PW91 gives monoclinic Ta3Ge2Si4 (C2, No. 5) an electronic density of states near the Fermi level (within about 0.2 eV) of 0.379 states/eV per atom. GGA-PBEsol predicts that CrB-type nickel monoboride has a volume of 7.8 Å3/atom. Experiment gives NiB (Cmcm) a volume of 8.02 Å³/atom (diffraction). SevenNet-l3i5 (machine-learned potential) gives orthorhombic Ti2CuAl (Pmmm, No. 47) (remark: without LO-TO splitting) a highest optical phonon frequency at Γ of 353 cm⁻¹. GGA-PBE gives a (110) film of InZrCN (about 9 Å thick (on the ordered crystal's own axes)) a WF of 3.53 eV. PBE+D3(BJ) gives a freestanding sheet of rhombohedral InGaSe2 (R3m, No. 160) (1-layer slab) an average nearest-neighbor distance ⟨d_NN⟩ of 2.572 Å, a thickness between the outermost atoms of 5.129 Å and a unit-cell parameter a of 3.889 Å. PBE+D3(BJ) gives a sheet of ZrSnS2Se2 (Cm) (1 layer) an average nearest-neighbor distance ⟨d_NN⟩ of 2.591 Å, a thickness between the outermost atoms of 3.229 Å, a unit-cell parameter a of 3.686 Å and a unit-cell edge length b of 6.544 Å. LDA (VWN) predicts that Au (Fm-3m) has an electronic density of states near the Fermi level (within about 0.2 eV) of 0.285 states/eV per atom and an avg. Fermi velocity v_F of 13.32 10⁵ m/s. LDA gives a substitutional Ga impurity at the Sc site (site 1 of 3) in monoclinic YSc5N6 (P2/m, No. 10) (1/10 substitution) a calculated energy separation between the highest filled and lowest empty states of 0.054 eV.